First-principles data

Within HSE06, CsKPdCl4 (Pmmm, orthorhombic) (+3% biaxial strain in the (001) plane, other dimensions held) is found to have a calculated band gap of 3.29 eV.

luzonite-type In0.25Ga0.75P was studied in PBEsol0, where its calculated band gap equals 2.71 eV.

ZrNbSi2O7 (C2, monoclinic) was studied in r2SCAN (remark: doubtful: a missing or small moment may come from starting with too little spin, or none), where its calculated band gap equals 0.00 eV.

TiPd2 (I4/mmm) (+2% uniaxial strain along [100]) was studied in vdW-DF2, where its calculated band gap equals 0.00 eV.

Within MS0, Ir2CuPt (Fm-3m) is found to have a calculated band gap of 0.00 eV.

Within HSE06, HfWGa4 (F-43m, cubic) is found to have a calculated band gap of 0.00 eV.

Within rVV10, Zr3Se4TeS (Cm, monoclinic) is found to have a calculated band gap of 0.20 eV.

Within PBEsol, Ta3ZrVN5 (P3m1) (on the lattice of Ta3NbVN5) is found to have a calculated band gap of 0.00 eV.

Within optPBE-vdW, CdZnSSe (Pmm2, orthorhombic) (+2.4% biaxial strain in the (001) plane, other dimensions held) is found to have a calculated band gap of 0.71 eV. Measurements on Cd0.5Zn0.5S0.5Se0.5 (wurtzite, P63mc) find a band gap of 2.43 eV (film, 300 K, optical transmission).

Within LDA, BaMgAu (P-6m2, hexagonal) is found to have a calculated band gap of 0.00 eV.

Within HSE06, Sn2Ge5C (Cmm2, orthorhombic) (+1.6% biaxial strain in the (100) plane, other dimensions held) is found to have a calculated band gap of 0.00 eV.

Within HSE06, In2GaTe2Se (P-3m1, trigonal) (+3% biaxial strain in the (11-20) plane, other dimensions held) is found to have a calculated band gap of 0.00 eV.

Within DD-r²SCANH, Mg2Zn2SeTe3 (Cm, monoclinic) is found to have a calculated band gap of 2.70 eV.

Within r2SCAN, IrCoSi2 (Pmn21, orthorhombic) is found to have a calculated band gap of 0.00 eV.

Within r2SCAN, Ti3RuCN3 (R3m, rhombohedral) is found to have a calculated band gap of 0.00 eV.

Al6Si5 (R-3c, rhombohedral) (-2.4% biaxial strain in the (0001) plane, other dimensions held) was studied in HSE06, where its calculated band gap equals 0.79 eV.

ZnSi (Pnma, orthorhombic) (on the lattice of MgSi) was studied in HSE06, where its calculated band gap equals 0.00 eV.

LuZnPO (R-3m, rhombohedral) (-2.4% uniaxial strain along [1-100], other dimensions held) was studied in r²SCAN0, where its calculated band gap equals 2.45 eV.

Mg5PdZn (P4/mmm, tetragonal) was studied in rev-vdW-DF2, where its calculated band gap equals 0.00 eV.

Rb2GeCl2Br4 (C2/m, monoclinic) was studied in PBEsol, where its calculated band gap equals 0.82 eV.

Within HSE06, barium molybdate (P21/m, monoclinic) is found to have a calculated band gap of 5.54 eV. Measurements on BaMoO4 (scheelite, I41/a) find an optical gap of 4.3 eV (powder, solid-state synthesis at 900 C, crystallite size 154 nm, UV-Vis absorption).

Within r²SCAN+D4+SOC, K2AuBr2Cl2 (Cmmm, orthorhombic) is found to have a calculated band gap of 0.00 eV.

Within TASK, As2Se3 (C2/m) (-1.5% uniaxial strain along [010]) is found to have a calculated band gap of 1.10 eV. In experiments on unstrained As2Se3 (amorphous), the optical gap is 1.76 eV (Tauc plot).

Within HSE06, Cs2GeCl5I (I4mm, tetragonal) (+1.5% biaxial strain in the (110) plane) is found to have a calculated band gap of 2.21 eV.